ReSTe (space group P63mc) by PBE+D3(BJ) -> elastic stiffness constant C$_{33}$ 69.38 GPa, elastic stiffness constant C$_{44}$ 21.58 GPa, isotropic Poisson ratio (VRH) 0.257
Heusler Ag$_{2}$InLa, (110) in-plane biaxial strain of +3% by DFT (r2SCAN) -> D(E) averaged from about 0.2 eV below to about 0.2 eV above E$_{F}$ 0.393 states/eV per atom, Fermi-surface average of v$_{F}$ 6.026 10⁵ m/s, strain energy 10.97 meV per atom, mean in-plane stress σ$_{∥}$ (positive = tensile) 2.344 GPa
PtPdSi2 (space group Pmn21) by DFT-PBEsol -> D(E) averaged from about 0.2 eV below to about 0.2 eV above E$_{F}$ 0.272 states/eV per atom
NaCl-type HLi, under biaxial strain of -3.6% in the (111) plane, other dimensions fixed by DFT-PBEsol -> strain energy 7.248 meV per atom, mean in-plane stress σ$_{∥}$ (positive = tensile) -4.408 GPa
LiNa$_{3}$S$_{4}$ (space group No. 156), under biaxial strain of +2% in the (0001) plane, other dimensions fixed by PET-OMat-S (machine-learned potential) -> strain energy 3.745 meV per atom, mean in-plane stress σ$_{∥}$ (positive = tensile) 1.351 GPa
In3Ga3WO12 (space group R3), +2% biaxial strain in the (0001) plane, other dimensions held by DFT-PBE -> strain energy 6.665 meV per atom, mean in-plane stress σ$_{∥}$ (positive = tensile) 4.574 GPa
As$_{3}$In$_{4}$P (space group No. 215) by DFT (r2SCAN) -> K$_{0}$ 60 GPa
Se$_{3}$Y$_{2}$ (space group No. 166), in the La$_{2}$Se$_{3}$ lattice by PBE+D3(BJ) -> K$_{0}$ 10 GPa
CaISb (space group No. 69) by DFT (LDA) -> D(E) averaged from about 0.2 eV below to about 0.2 eV above E$_{F}$ 0.476 states/eV per atom
Pt$_{2}$S$_{2}$SeSnTe$_{3}$, free-standing 2D crystal by vdW-DF-cx (remark: doubtful) -> ionisation energy 5.43 eV
GeO$_{8}$Zr$_{3}$ (space group No. 121), uniaxially strained by -2% along [110] by DFT-PBE -> theoretical VBM–CBM gap 3.97 eV
SiO2 (space group P6222), +3% biaxial strain in the (0001) plane, other dimensions held by DFT-PBEsol -> theoretical VBM–CBM gap 5.24 eV [lab value: unstrained SiO2 (amorphous): band gap 8.9 eV (approximate)]
PdSi (space group No. 198) by DFT-PBE -> K$_{0}$ 149 GPa
BeO (space group F-43m), -1.6% biaxial strain in the (111) plane by Tersoff (force field) -> atomic volume 7.2 A^3/atom [lab value: unstrained BeO (P63mc): volume 6.90 Å³/atom (diffraction)]
cuprite Cu$_{2}$O by DFT-PBE (remark: without LO-TO splitting) -> ω$_{max}$(Γ) 610 cm⁻¹ [lab value: highest zone-centre phonon 605 cm⁻¹ (cuprite, single crystal, infrared reflectance with Kramers-Kronig transformation)]
TlInSSe (space group P4/mmm) by DFT-PBEsol (remark: doubtful: it includes the strain energy of another functional's geometry) -> ΔH$_{f}$ -0.33 eV/atom
ReSe2SnTe2 (space group Pm) by rev-vdW-DF2 -> D(E) averaged from about 0.2 eV below to about 0.2 eV above E$_{F}$ 0.462 states/eV per atom
Co$_{3}$GeSi$_{2}$Ti$_{3}$ (space group No. 189) by SevenNet-l3i5 (machine-learned potential) -> ΔH$_{f}$ -0.75 eV/atom
CoW (space group No. 187), in the WRu lattice by DFT-PBEsol -> magnetization M 0.35 μB per atom
F$_{3}$Li$_{2}$Na (space group No. 71), under 6 GPa pressure by DFT-PBEsol -> longest Na–neighbour distance in the first coordination sphere 2.173 Å, volume strain ε$_{V}$ -7.944 %
alpha-MgCl2 (space group R-3m) by PBE+D3(BJ) -> K$_{0}$ 23 GPa
InN$_{6}$Sc$_{5}$ (space group No. 123) by DFT-PBE (remark: doubtful: it includes the strain energy of another functional's geometry) -> ΔH$_{f}$ -1.51 eV/atom
zincblende GeSn, under 6 GPa pressure by DFT (LDA) -> atomic volume 25.4 A^3/atom
Al$_{2}$O$_{8}$SnW (space group No. 8) by HSE06@PBE -> theoretical min. direct gap 3.948 eV
Si$_{4}$Ti$_{3}$Zr (space group No. 6), (001) in-plane biaxial strain of -0.5% by DFT-PBE -> theoretical VBM–CBM gap 0.00 eV
cubic CaF$_{3}$K by GW (G0W0@PBE) -> theoretical min. direct gap 10.04 eV [lab value: CaF3K (Pnma): band gap 10.86 eV]
SrAuAs (space group P63/mmc), +3% biaxial strain in the (10-10) plane by vdW-DF-C09 -> atomic volume 25.4 A^3/atom
MgO$_{2}$Sn (space group No. 129) by DFT-PBE -> ΔE relative to the Imma configuration -22.65 meV per atom
BiSbTe$_{3}$ (space group No. 160) by SevenNet-l3i5+D3(BJ) (machine-learned potential) -> G$_{Hill}$ 16.23 GPa, Hill Young's modulus E$_{H}$ 42.51 GPa, elastic stiffness constant C$_{11}$ 62.68 GPa, elastic stiffness constant C$_{12}$ 24.06 GPa, elastic stiffness constant C$_{13}$ 29.72 GPa, elastic stiffness constant C$_{33}$ 45.46 GPa
MgO$_{3}$Zn$_{2}$ (space group No. 156), under 2 GPa pressure by DFT-PBE -> a-axis length 3.254 Å, c lattice constant 7.928 Å, calculated density 4.639 g/cc, mean nearest-neighbour distance 1.985 Å, shortest O–X distance (X in the first shell) 1.977 Å, longest O–neighbour distance in the first coordination sphere 1.998 Å
N$_{2}$OTi$_{2}$Zr (space group No. 107) by DFT (r2SCAN) -> D(E) averaged from about 0.2 eV below to about 0.2 eV above E$_{F}$ 0.483 states/eV per atom
PdNiSi (space group F-43m) by PET-OMat-S (machine-learned potential) (remark: without LO-TO splitting) -> ω$_{max}$(Γ) 280 cm⁻¹